Calculated properties

* RbCeMgTe3 [Cmcm]: r2SCAN+rVV10 volume per atom 37.3 A^3/atom
* cubic K4Pa3NpO12 [Im-3m]: r²SCAN volume per atom 16.3 A^3/atom
* trigonal TlHgGaF6 [P312]: r²SCAN volume per atom 17.8 A^3/atom
* monoclinic Ni4Rh3Ir2 [C2/m]: r²SCAN volume per atom 12.7 A^3/atom
* SiO2 [Cmcm]: r²SCAN volume per atom 18.1 A^3/atom; vs measured: SiO2 (P3221): volume 13.03 Å³/atom (diffraction)
* tetragonal Ag4GeO5 [I4]: r²SCAN volume per atom 13.0 A^3/atom
* monoclinic Y4AgTe2Se [P2/m]: r2SCAN+rVV10 volume per atom 27.0 A^3/atom
* hexagonal Ti4GeN2S [P-6m2]: r²SCAN volume per atom 12.5 A^3/atom
* orthorhombic Ni3RhZn4 [Pmmm]: r²SCAN volume per atom 12.0 A^3/atom
* monoclinic CsAcTiO4 [P21/m]: r²SCAN volume per atom 21.7 A^3/atom
* orthorhombic In2SnO5 [Pnma]: r²SCAN volume per atom 12.6 A^3/atom
* tetragonal BaLaPt2 [P4/mmm]: r²SCAN volume per atom 26.3 A^3/atom
* triclinic C32H22Cl2N2O4Pd [P-1]: r2SCAN+rVV10 volume per atom 10.3 A^3/atom
* monoclinic RhPdSn6 [C2/m]: r²SCAN volume per atom 24.0 A^3/atom
* monoclinic CsKCoBr4 [P21/m]: r2SCAN+U+rVV10 volume per atom 34.0 A^3/atom
* monoclinic C6H4BO2Br [C2/c]: r2SCAN+rVV10 volume per atom 11.5 A^3/atom; vs measured: volume 12.09 Å³/atom (120 K, diffraction)
* orthorhombic RbLuF4 [Cmcm]: r²SCAN volume per atom 19.6 A^3/atom
* tetragonal NdMn2Ge2 [I4/mmm]: r²SCAN volume per atom 19.0 A^3/atom
* orthorhombic BaCo2O4 [Pmmn]: r2SCAN+U volume per atom 12.3 A^3/atom
* NiTa2F12 [P-1]: r2SCAN+U+rVV10 volume per atom 12.9 A^3/atom
* rhombohedral Rb2Zn3AcF12 [R-3m]: r²SCAN volume per atom 15.3 A^3/atom
* orthorhombic Sc6Fe2Au [Immm]: r²SCAN volume per atom 20.0 A^3/atom
* Y3Al4Ge2 [C2/m]: r²SCAN volume per atom 21.2 A^3/atom
* hexagonal Zr6Bi2Sb [P-62m]: r²SCAN volume per atom 23.6 A^3/atom
* Sc6Rh5Sn [Immm]: r²SCAN volume per atom 17.5 A^3/atom
* CsRbCeF6 [P-31c]: r²SCAN volume per atom 24.7 A^3/atom
* monoclinic Ag3MgF7 [C2/m]: r²SCAN volume per atom 13.3 A^3/atom
* NiZrSnSe3 [Cmcm]: r2SCAN+rVV10 volume per atom 22.0 A^3/atom
* orthorhombic Dy2Co3Si5 [Ibam]: r²SCAN volume per atom 14.6 A^3/atom; vs measured: Dy2Co3Si5 (C2/c): volume 14.69 Å³/atom (diffraction)
* Mn2Pd3Ag [P4/mmm]: r²SCAN volume per atom 15.2 A^3/atom
* C6H14ClNO6 [P21]: r2SCAN+rVV10 volume per atom 8.7 A^3/atom; vs measured: volume 9.44 Å³/atom (295 K, diffraction)
* La2BiRhO6 [P21/c]: r²SCAN volume per atom 14.4 A^3/atom